DFT results

## NiAs-type titanium monotelluride, at 3 GPa
r²SCAN+D3(BJ)-ATM results
mean density of states in a window of roughly ±0.2 eV centred on E_F: 0.638 states/eV per atom
avg. Fermi velocity v_F: 2.171 10⁵ m/s

## Pb2H3Cl (space group P-3m1), on the lattice of Pb2H3Br
DFT-LDA results
calculated electronic band gap: 0.00 eV

## monoclinic S3TeTi5 (space group Cm, monoclinic)
PET-MAD-S 1.6 (machine-learned potential) results
minimum optical phonon frequency ω_min at the Γ point (imaginary modes negative): 115.1 cm-1

## Hf4CO (space group Cmmm)
GGA-PBEsol results
volume per atom: 15.5 Å³ per atom

## rhombohedral Mn2V3GaS8 (manganese vanadium gallium sulfide) (space group R-3m, rhombohedral)
MACE-MPA-0 (machine-learned potential) results
remark: not the ground state
bulk modulus B_0: 71 GPa

## orthorhombic AsO8Sc2V (space group Amm2, orthorhombic), +2.25% biaxial strain in the (001) plane
HSE results
a: 6.795 Å
b: 5.734 Å
lattice parameter c: 8.220 Å
density ρ: 3.564 g/cm3
average nearest-neighbour interatomic distance: 1.749 Å
minimum distance from O to its nearest neighbors: 1.649 Å

## hexagonal W-Au compound WAu5 (space group P-62m, hexagonal)
PET-OMat-S (machine-learned potential) results
G_H: 44.23 GPa
VRH Young's modulus: 121.9 GPa
C11: 251.7 GPa
C12: 139.7 GPa
C13: 120.0 GPa
C33: 237.7 GPa

## hexagonal BaSn3O4 (barium tin oxide) (space group P-62c, hexagonal)
GGA-PBEsol results
ε(0): 15.0

## tetragonal TaNbTe (tantalum niobium telluride) (space group P4mm, tetragonal)
vdW-DF3-opt1 results
volume per atom: 21.4 Å³ per atom

## 15R-ZnS (space group R3m)
HSE results
calculated electronic band gap: 3.45 eV
measured: ZnS (phase not stated): band gap 3.8 eV (n-type)

## trigonal Mo2Se3Te5W2 (space group P3m1, trigonal)
optB88-vdW results
m_h* (harmonic average over directions): 1.686 m_e

## W2MoSi2 (space group P4/mbm)
GGA-PBEsol results
remark: doubtful
mean density of states in a window of roughly ±0.2 eV centred on E_F: 0.506 states/eV per atom

## Sn2GeN (space group P63/mmc)
HSE results
calculated electronic band gap: 0.00 eV

## cubic Hf-Au-Zn compound HfAu4Zn (space group F-43m, cubic)
GGA-PBEsol results
bulk modulus B_0: 157 GPa

## 2H-niobium disulfide
MS1 results
calculated electronic band gap: 0.00 eV
measured: band gap 0 eV (a metal, no gap)

## orthorhombic CI2Se4 (space group Pna2_1, orthorhombic), on the lattice of CBr2Se4
DD-r²SCANH results
calculated direct gap E_g,dir: 2.297 eV